formula	symmetry	case	method	remark	result	observed
ZrSnO4	Pmm2	-	AM05	doubtful: it includes the strain energy of another functional's geometry	formation enthalpy -2.46 eV atom⁻¹	-
Fe4CoNi15	P4/mmm	-	MEAM (force field)	without LO-TO splitting	highest optical phonon frequency at Γ 307 cm⁻¹	-
C4H4O2	P21	-	HSE06+D3	doubtful: two programs disagree under rVV10	cell volume per atom 10.2 A^3/atom	volume 10.37 Å³/atom (118 K, diffraction)
ZnHfO3	R3c	-	r²SCAN	-	calculated E_g^dir 4.247 eV	-
CdPbHg4Zn2Te8	Cm	-	PBEsol	-	cell volume per atom 32.7 A^3/atom	-
La2FeSn	Pnma	-	MACE-MPA-0 (machine-learned potential)	doubtful: it relaxed to a cell whose proportions differ from the given one's by over 8%	formation enthalpy -0.43 eV atom⁻¹	-
V2CrB6	P6/mmm	-	PBEsol	-	cell volume per atom 7.6 A^3/atom	-
Sc2SnN3	P-3m1	-	r²SCAN	-	cell volume per atom 11.8 A^3/atom	-
Hf2FeIr3	Cmmm	+0.75% uniaxial strain along [001]	HSE06	-	calculated band-gap energy 0.00 eV	-
C12H16NiO2S8	P-1	-	r²SCAN+D3(BJ)	doubtful	electron band mass 2.52 m_e	-
Rb2MgMnF6	P4/mmm	-	HSE06	not the ground state	net spin moment 0.50 μB per atom	-
ZnNbVO6	Cm	-	MACE-MPA-0 (machine-learned potential)	without LO-TO splitting	highest optical phonon frequency at Γ 931 cm⁻¹	-
FePtSe4	P21/c	on the lattice of FeNiSe4	PET-OMat-S (machine-learned potential)	-	shear modulus (VRH average) 72.58 GPa; VRH Young's modulus 188.8 GPa; ν (Hill average) 0.301; longitudinal wave velocity of the polycrystalline aggregate 5.226 km/s; shear sound speed (polycrystalline) 2.790 km/s; Debye temperature from elastic constants 362.1 K	-
BeZnSiGeAs4	C2	C2 order	HSE06	-	theoretical density 4.770 g/cm³; mean nearest-neighbor separation 2.329 Å; cell parameter a 7.783 Å; b 10.90 Å; unit-cell edge length c 12.32 Å; lattice angle β of the conventional cell 108.4 degrees	-
cubic calcium manganite	-	-	HSE12s	not the ground state	cell volume per atom 10.1 A^3/atom	-
ScBiSe3	P-1	on the lattice of ScBiS3	r²SCAN	-	mean nearest-neighbor separation 2.660 Å; mean first-shell distance at the Se site 2.788 Å	-
Sn2CuIn2	C2/m	-	PET-OMat-S (machine-learned potential)	-	bulk elastic modulus 50 GPa	-
Zr2CoNiSi2	C2/m	-	r²SCAN	-	cell volume per atom 14.7 A^3/atom	-
InAl6P7	R3m	+2% uniaxial strain along [11-20]	r²SCAN	-	hole effective mass (harmonic mean over directions) 0.417 m_e; strain energy 3.308 meV per atom; uniaxial tensile stress (negative in compression) 2.490 GPa	-
RbVN2	Fd-3m	-	LDA	doubtful	hole effective mass (harmonic mean over directions) 0.250 m_e	-
Ta2Sn3S6Se4	P3m1	at 1.5 GPa	rev-vdW-DF2	-	D(E) averaged from about 0.4 eV below to about 0.4 eV above E_F 0.278 states/eV per atom	-
Rb2CuAuCl2Br4	I4/mmm	-	evGW0@PBEsol	-	calculated E_g^dir 1.246 eV	-
LiScSeTe	R3m	-	HSE06	-	formation enthalpy -1.32 eV atom⁻¹	-
CaIn2SiO6	Cc	at 6 GPa	r²SCAN	-	longest O–neighbour distance in the first coordination sphere 2.464 Å; volume strain ε_V -5.352 %	-
Cu3P	Pm-3m	-	revTPSS	-	cell volume per atom 20.3 A^3/atom	Cu3P (P63cm): volume 12.61 Å³/atom (diffraction)
YScAu2Ge2	P3m1	-	PET-MAD-S 1.6 (machine-learned potential)	without LO-TO splitting	highest optical phonon frequency at Γ 226 cm⁻¹	-
SnB2O3F2	P31m	-	HSE06	-	calculated E_g^dir 5.903 eV; shear modulus (VRH average) 45.63 GPa; VRH Young's modulus 110.2 GPa; C11 237.9 GPa; C12 67.06 GPa; C13 17.94 GPa	-
Sr4SeTe3	Cmmm	-	PBEsol	-	calculated E_g^dir 1.547 eV	-
rhombohedral UCaO4	-	-	HSE06	-	calculated band-gap energy 3.82 eV	-
HgPbSTe	R3m	-	vdW-DF2	-	formation enthalpy -0.15 eV atom⁻¹	-
beta-molybdenum monoboride	Cmcm	-0.5% biaxial strain in the (100) plane	PBEsol	-	D(E) averaged from about 0.2 eV below to about 0.2 eV above E_F 0.451 states/eV per atom; ⟨v_F⟩ 5.759 10⁵ m/s; strain energy 0.956 meV per atom; mean biaxial stress (tension positive) -3.094 GPa	-
CuAl2O4 (copper aluminate)	P-42m	-	MACE-MPA-0 (machine-learned potential)	-	bulk elastic modulus 103 GPa	-